Benchmark for gray As (R-3m)

### Thermal expansion at 300 K
| source | value | notes |
|---|---|---|
| PET-OMAD-S (machine-learned potential) | 20.82 10⁻⁶/K | calculated |
| GGA-PBEsol | 11.37 10⁻⁶/K | calculated |
| measured | 15.5 10⁻⁶/K | 300 K |

### Young's modulus
| source | value | notes |
|---|---|---|
| rev-vdW-DF2 | 76.4 GPa | calculated |
| SCAN | 65.7 GPa | calculated |
| LDA | 107 GPa | calculated |
| r2SCAN+D3(BJ) | 78.04 GPa | calculated |
| AM05 | 93.7 GPa | calculated |
| r2SCAN+rVV10 | 70.5 GPa | calculated |
| PBE+D3 | 100 GPa | calculated |
| optB88-vdW | 61.4 GPa | calculated |
| GGA-PBEsol | 94.7 GPa | calculated |
| r2SCAN+D4 | 64 GPa | calculated |
| rVV10 | 59.5 GPa | calculated |
| r2SCAN+D3 | 73.7 GPa | calculated |
| vdW-DF3-opt2 | 79.4 GPa | calculated |
| GGA-PBE | 61.5 GPa | calculated |
| measured | 75.8 GPa | - |

### C44
| source | value | notes |
|---|---|---|
| HSE06+D3 | 72.4 GPa | calculated |
| revPBE+D3 | 70 GPa | calculated |
| r2SCAN+D3 | 41.1 GPa | calculated |
| r2SCAN+rVV10 | 39.1 GPa | calculated |
| GGA-PBE | 30.1 GPa | calculated |
| PBE+D3(BJ) | 53.89 GPa | calculated |
| AM05 | 49.7 GPa | calculated |
| PBE+D3 | 53.7 GPa | calculated |
| rVV10 | 26.7 GPa | calculated |
| GGA-PBEsol | 50.89 GPa | calculated |
| vdW-DF-cx | 50.9 GPa | calculated |
| LDA | 57.16 GPa | calculated |
| PET-OMat-S (machine-learned potential) | 43.09 GPa | calculated |
| optB88-vdW | 30.3 GPa | calculated |
| measured | 22.6 GPa | α-As |
| measured | 22.5 GPa | single crystal, ultrasonic pulse echo |
| measured | 22.57 GPa | 295 K, quoted from Pace et al. |